Simulation summary

According to HSE12s, Al2CuRh [P63mc] has a DOS within ~0.2 eV of EF of 0.338 states/eV per atom. At the DFT (PBEsol) level, GePb2Te3 [P-3m1] shows a volume per atom of 30.7 Å3/atom. According to DD-r2SCANH, AuLiCs2F6 [I4/mmm] has a theoretical smallest direct gap of 6.326 eV. At the DFT (PBEsol) level, ZnCd3SSe2Te [Cm] (+2% uniaxial strain along [010]) shows a lowest Γ-point phonon frequency excluding acoustic modes (imaginary reported as negative) of 32.38 cm⁻¹. According to r2SCAN+rVV10, zircon-type LuVO4 [I41/amd] (+1.6% biaxial strain in the (001) plane) has a theoretical Eg of 3.33 eV. In the lab, unstrained LuVO4 (I41/amd) shows a band gap of 3.79 eV (normal-incidence reflectance maximum). According to r2SCAN meta-GGA, RuTa5 [C2/m] (-1.5% strain applied along the [010] axis) has a maximum first-shell bond length around tantalum of 3.329 Å and an average transverse strain of 0.552 %. At the r2SCAN meta-GGA level, Sc2Zn2MgO6 [R3m] shows a ΔEf of -2.79 eV per atom. At the PET-OMat-S (machine-learned potential) level, C54 TiGe2 [Fddd] (+2% biaxial strain in the (100) plane) shows a volume per atom of 16.7 Å3/atom. Experiment gives unstrained TiGe2 (Fddd) a volume of 15.97 Å³/atom (diffraction). At the r2SCAN+D3(BJ) level, Hf3Te2 [I4/mmm] (remark: without LO-TO splitting) shows a maximum zone-center phonon frequency (no LO-TO splitting) of 175 cm⁻¹. At the OFR2 level, Au2BaB2 [I4/mmm] shows a DOS within ~0.2 eV of EF of 0.351 states/eV per atom. At the MACE-MPA-0 (machine-learned potential) level, PbP2O6 [C2/m] shows a lowest Γ-point phonon frequency excluding acoustic modes (imaginary reported as negative) of -507.9 cm⁻¹. At the r2SCAN meta-GGA level, RuPt5Ge2Si [Amm2] shows a room-temperature resistivity of 43.0 μΩ-cm.